First-principles data

Compound	Space group	System	Method	Result	lab value
MgO₄Zn₃	No. 38	+1.5% uniaxial strain along [001]	DFT (PBE)	calculated min. direct gap 1.234 eV	Mg0.25Zn0.75O (alloy, wurtzite, P63mc): band gap 3.8 eV (film, 300 K, optical absorption)
CaO₆Sn₂Sr	No. 38	-	DFT (PBEsol)	calculated min. direct gap 2.229 eV	-
Ag₂BiS₄Sb	No. 12	-	PET-OMat-S+D3(BJ) (machine-learned potential)	softest optical mode frequency at q = 0 (negative if unstable) -68.95 cm^-1	-
Mn₂SeTe	No. 99	-	r2SCAN meta-GGA	magnetic moment per atom 1.2 μ_B/atom	-